Simulation summary

crystal & symmetry & system & lab value & theory & remark & result \\
\hline
A15 Zr$_3$Au & - & - & a = 5.482 Å (A15) & revPBE & - & cell length a 5.552 Å \\
Sm$_4$GaSbS$_9$ & Aea2 & r²SCAN-relaxed geometry & optical gap = 2.23 eV (orthorhombic) & HSE & 4f levels left out & calculated min. direct gap 3.13 eV \\
lithium trivanadate (LiV$_3$O$_8$) & P2$_1$/m & - & volume = 11.48 Å³/atom (diffraction) & GGA-PBE & - & mean atomic volume 11.8 Å^3/atom \\
terbium tetraboride (TbB$_4$) & P4/mbm & - & - & r2SCANh & - & shear modulus of a randomly oriented polycrystal 156 GPa; orientation-averaged Young's modulus 366 GPa; isotropic transverse contraction ratio 0.176; elastic constant C$_{11}$ 475 GPa; elastic constant C$_{12}$ 75.0 GPa; elastic constant C$_{13}$ 33.6 GPa \\
LiAlSi2O6 & C2/c & - & formation enthalpy = -3054 kJ/mol (298.15 K, critical compilation of experimental data) & r2SCAN+D4 & - & formation enthalpy -3.07 eV per atom \\
KBiSe$_2$ & R$\bar{3}$m & - & - & r²SCAN & - & formation enthalpy -0.92 eV per atom \\
zinc-blende boron phosphide & F$\bar{4}$3m & - & bulk modulus = 169 GPa & PBEsol, Reuss's bound at 300 K, on the crystal relaxed again in that & - & compression modulus 165 GPa \\
titanium monoboride (TiB) & Pnma & - & a = 6.12, b = 3.06, c = 4.56 Å (diffraction, on the paper's own axes) & r2SCAN-L & - & cell length a 6.100 Å; unit-cell edge length b 3.044 Å; c-axis length 4.555 Å \\